Simulation summary

Within MACE-MPA-0+D3(BJ) (machine-learned potential), monoclinic BiO3Sc (Cc) (+1.5% uniaxial strain along [001]) is found to have an atomic volume of 13.9 Å³ per atom. Experiment gives unstrained BiO3Sc (C2) a volume of 13.73 Å³/atom (diffraction).
rhombohedral PtRe3S4Te4 (R3m) was studied in PBEsol, where its atomic volume equals 22.7 Å³ per atom.
Within PBEsol, rhombohedral GaO3Ru (R-3) is found to have an atomic volume of 10.2 Å³ per atom.
Within SevenNet-l3i5+D3(BJ) (machine-learned potential), monoclinic KLaO6Zr2 (C2/m) is found to have an atomic volume of 19.0 Å³ per atom.
tetragonal Cd5S4Se (I4/m) (+2% uniaxial strain along [001]) was studied in PBEsol, where its atomic volume equals 20.3 Å³ per atom.
monoclinic Al5As4Ga3Sb4 (Cm) was studied in HSE06, where its atomic volume equals 26.6 Å³ per atom.
monoclinic CdPb4Te5 (C2/m) (at 1.5 GPa) was studied in PET-OMat-S (machine-learned potential), where its atomic volume equals 32.9 Å³ per atom.
Within PET-OMat-S (machine-learned potential), monoclinic HgMgS2 (Cm) is found to have an atomic volume of 24.9 Å³ per atom.
Within HSE06, rhombohedral BiCl6Na (R-3m) is found to have an atomic volume of 34.4 Å³ per atom.
monoclinic C7H4BrNO (P21) (at 4 GPa) was studied in r2SCAN+D3(BJ), where its atomic volume equals 9.6 Å³ per atom. When C7H4BrNO (P21) at ambient pressure is measured, the volume is 11.71 Å³/atom (100 K, diffraction).
Within LDA+U, tetragonal BrCs2F6Fe (I4/mmm) (spins ferromagnetic) (remark: doubtful: the cells may differ in a second way, such as a distortion that only some of them made, so their differences needn't come from the stated change) is found to have an atomic volume of 18.3 Å³ per atom.
Within CHGNet 0.3.0 (machine-learned potential), orthorhombic HfO4Si (Cmmm) is found to have an atomic volume of 10.3 Å³ per atom. Measurements on HfO4Si (I41/amd) find a volume of 10.73 Å³/atom (diffraction).
Zn2SeTe (R3m) (R3m order with 12% unlike pairs) was studied in r2SCAN, where its atomic volume equals 25.6 Å³ per atom.
rhombohedral Al2C3W5 (R-3m) was studied in r2SCAN, where its atomic volume equals 12.8 Å³ per atom.
Within PET-OMAD-S (machine-learned potential), cubic NiPt3Si8 (Pm-3m) (+1.2% biaxial strain in the (110) plane) is found to have an atomic volume of 15.3 Å³ per atom.
Within MACE-MPA-0 (machine-learned potential), monoclinic O8SnV3 (P2) (+2.25% biaxial strain in the (100) plane) is found to have an atomic volume of 11.0 Å³ per atom.